Pb2ZnF6 [P21/c] was studied in HSE, where its calculated lowest direct bandgap equals 5.98 eV, its mass density equals 7.34 g/cm3 and its decomposition energy (negative if stable) equals 13 meV per atom.
Within GGA-PBE, PtMnF8 [Imm2] is found to have a V/N of 13 Å^3/atom.
Within r²SCAN, Rb2HgCl4 [I4/mmm] is found to have a mass density of 3.71 g/cm3 and a cohesive energy per atom of 2.65 eV/atom.
Within r2SCAN+rVV10, ordered Ba0.5Ca0.5Te [I4_1/amd] is found to have a V/N of 38 Å^3/atom.
IrGaS3 [Cmc2_1] was studied in r2SCAN+rVV10, where its calculated band gap equals 1.5 eV.
Within HSE06+D3, BiB3S6 [P6_3/m] is found to have a net spin moment of 0.0 μB per atom.
AlY3I3 [P-31m] was studied in r²SCAN, where its calculated band gap equals 0.0 eV.
In4Pt2La5 [Pbam] was studied in r²SCAN, where its V/N equals 28 Å^3/atom.
HfFeN2 [R-3m] was studied in r²SCAN, where its V/N equals 11 Å^3/atom.
Li4Fe6O11 [C2] was studied in HSE, where its E_f equals -1.9 eV/atom.
Within r2SCAN+D4, HgBi2Br4 [C2/m] is found to have a V/N of 33 Å^3/atom.
Within r²SCAN, Sn4Rh [R-3m] is found to have a net spin moment of 0.0 μB per atom.
Within r2SCAN+rVV10, Al2BaTe4 [P4/nbm] is found to have a V/N of 35 Å^3/atom. In experiments on it, the volume is 34.77 Å³/atom (diffraction).
RbIF4 [I4/mcm] was studied in r²SCAN, where its calculated band gap equals 3.5 eV.
PdErB4 [Pbam] was studied in a learned potential, on a structure that the potential relaxed and DFT didn't, where its V_MLIP (MLIP-relaxed geometry, not DFT-relaxed) equals 10.22 Å^3/atom, its E_f (MLIP energy and geometry, not DFT-relaxed) equals -0.489 eV/atom and its energy relative to competing phases from a machine-learning potential, on a geometry optimized with the potential but not with DFT equals 78 meV per atom.
TaBeB [P-6m2] was studied in GGA-PBE, where its E_f equals -0.7 eV/atom.
LiBe(SO4)F [Cc] was studied in r²SCAN, where its net spin moment equals 0.0 μB per atom.
Ba3MgBi2 [P4/mmm] was studied in GGA-PBE, where its mass density equals 5.90 g/cm3, its decomposition energy (negative if stable) equals 114 meV per atom, its cohesive energy per atom equals 2.72 eV/atom and its total DOS at the Fermi energy equals 0.40 per eV per atom.
UTa4Si3 [C2/m] was studied in GGA-PBE, where its net spin moment equals 0.0 μB per atom.
Within r2SCAN+U, WVCrO6 [P4_2nm] is found to have an E_f of -2.4 eV/atom.
Within r²SCAN, Mn3CdS4 [I-42m] is found to have a largest local moment of 4.15 μ_B, a saturation magnetic polarisation Js of 0.00 T and a min(E_non-FM) − EFM of -133 meV per magnetic atom.
MgAl6P6Te [P63] was studied in r²SCAN, where its net spin moment equals 0.0 μB per atom.
perovskite YLaO3 was studied in HSE, where its calculated band gap equals 6.3 eV.
BeSiO3 [Ibca] was studied in r²SCAN, where its V/N equals 11 Å^3/atom.